{"formula": "Y2BiO2", "sg": "I4/mmm", "case": "Er_Y, substitution level 1/10", "xc": "r²SCAN", "remark": "doubtful: it includes the strain energy of another functional's geometry", "substitutional energy [eV]": 0.4}
{"formula": "Hf4AuSnN2", "sg": "P-6m2", "case": "(11-20) surface, 8.1 Å thick", "xc": "r²SCAN", "DOS near EF (about ±0.2 eV) [states/eV per atom]": 0.451}
{"formula": "CaMnCl4", "sg": "P2/m", "case": "isolated sheet, 1-layer", "xc": "r²SCAN", "maximum site-projected spin moment [μB]": 4.580}
{"formula": "Rb2Cu2HfTe4", "sg": "C222", "case": "Se_Te, substitution level 1/16", "xc": "r²SCAN", "theoretical largest energy gap near the Fermi level [eV]": 1.638, "theoretical highest occupied to lowest unoccupied eigenvalue gap [eV]": 1.638}
{"formula": "TiSn4S5Se5", "case": "Bi_S (site 1 of 5) in a sheet, substitution level 1/10", "xc": "HSE", "theoretical largest energy gap near the Fermi level [eV]": 0.746, "theoretical highest occupied to lowest unoccupied eigenvalue gap [eV]": 0.000}
{"formula": "MgZnSe2", "sg": "Cm", "case": "neutral Vac_Se (next to 4 Zn), 32-atom supercell under +0.8% (10-10) biaxial strain ({211} of the parent cubic lattice), pure-element chemical potentials", "xc": "GGA-PBEsol", "E_f [eV]": 3.5}
{"formula": "Ti5VGa6", "sg": "Immm", "case": "(001) surface, 17.5 Å thick", "xc": "r²SCAN", "average nearest-neighbor distance ⟨dNN⟩ [Å]": 2.740, "film thickness (nucleus to nucleus) [Å]": 15.71, "shortest interatomic contact [Å]": 2.688}
{"formula": "uranium arsenide", "sg": "Pm-3m", "case": "(110) surface, 7.3 Å thick", "xc": "GGA-PBEsol", "surface formation energy [J m-2]": 1.2}
{"formula": "W2Mo3S10", "sg": "Cm", "case": "sheet, 1 layer", "xc": "HISS+SOC", "theoretical smallest valence-to-conduction band gap at the same k-point [eV]": 2.106, "measured": "Mo0.6W0.4S2 (alloy, P63/mmc): optical gap = 1.83 eV (film, 5.2 nm, A exciton peak in optical transmission)"}
{"formula": "CaZnAsCl", "sg": "R-3m", "case": "isolated sheet, 1-layer", "xc": "HSE06+D3", "theoretical smallest valence-to-conduction band gap at the same k-point [eV]": 1.830, "direction-averaged hole mass mh (harmonic mean) [mₑ]": 0.225}
{"formula": "CaTi2O4", "sg": "Cmcm", "case": "Ta_Ti, substitution level 1/12", "xc": "vdW-DF-cx", "DOS near EF (about ±0.4 eV) [states/eV per atom]": 0.420}
{"formula": "Ta2Pt", "sg": "I4/mcm", "xc": "mBEEF", "volume per atom [A^3/atom]": 17}
{"formula": "LaY3Ag2", "sg": "P4/mmm", "xc": "SOGGA", "theoretical band gap [eV]": 0.0}
{"formula": "Ga4BAs3Sb2", "sg": "Cm", "case": "neutral Sb_i, calculated in a cell of 30 atoms", "xc": "vdW-DF-cx", "theoretical highest occupied to lowest unoccupied eigenvalue gap [eV]": 0.000}
{"formula": "PbCdBr2I2", "sg": "C2/m", "case": "isolated sheet, 1-layer", "xc": "rVV10", "cleaving energy [J m-2]": 0.2}
{"formula": "SrNi2Ge2", "sg": "I4/mmm", "xc": "HSE", "remark": "doubtful: it includes the strain energy of another functional's geometry", "ΔHf [eV atom⁻¹]": -0.5}